Calculated properties

* MoSSe (P-6m2, hexagonal), (0001)-plane biaxial strain: +1.2%: DFT (LDA) computed lowest direct bandgap 0.790 eV
* galena (lead(II) sulfide): GW (G0W0 from PBE) computed electronic band gap 0.82 eV; vs experiment: band gap = 0.41 eV (powder, diffuse reflectance)
* Li4CuF5 (R-3m): DFT-PBE density ρ 3.454 g cm⁻³, mean NN distance 2.050 Å, unit-cell parameter a 2.867 Å, lattice parameter c 37.75 Å, mean bond length between the Cu site and its 6 nearest neighbours 2.325 Å
* tungsten diphosphide (C2/m, monoclinic), under biaxial strain of -1.5% in the (001) plane, other dimensions fixed: WC density of states within about 0.2 eV of the Fermi energy 0.260 states/eV per atom
* Re2Cr (P-3m1), -1.2% biaxial strain in the (10-10) plane: DFT-PBEsol average volume per atom 13.5 Å³/atom
* Ir7Pt (Cmmm), -2.4% biaxial strain in the (010) plane: vdW-DF-C09 density of states within about 0.2 eV of the Fermi energy 0.933 states/eV per atom, strain energy Es 30.32 meV/atom, average in-plane normal stress (+ tensile, − compressive) -15.54 GPa
* Pb3Hg3STe5 (Pmmm, orthorhombic): vdW-DF-cx (remark: doubtful: it includes the strain energy of another functional's geometry) ΔEf -0.16 eV atom⁻¹
* Al3BP4 (P-43m): DFT-PBE computed lowest direct bandgap 1.329 eV
* InB5N6 (Amm2, orthorhombic): r2SCAN+rVV10 computed lowest direct bandgap 1.135 eV
* Ga3PAsSb (P3m1, trigonal): PBE+D3 average volume per atom 24.5 Å³/atom
* CdInGaSe4 (I-4, tetragonal), (110)-plane biaxial strain: -3%: DFT-PBE harmonic average of the effective mass of holes over crystal directions 0.252 m0, strain energy Es 11.16 meV/atom, average in-plane normal stress (+ tensile, − compressive) -2.092 GPa
* MoSiC2 (P-4m2, tetragonal): MACE-MPA-0 (machine-learned potential) elastic constant C44 58.06 GPa, νH 0.305, polycrystalline P-wave velocity 6.791 km/s, polycrystalline shear wave velocity 3.598 km/s, Debye temperature derived from elastic moduli 529.6 K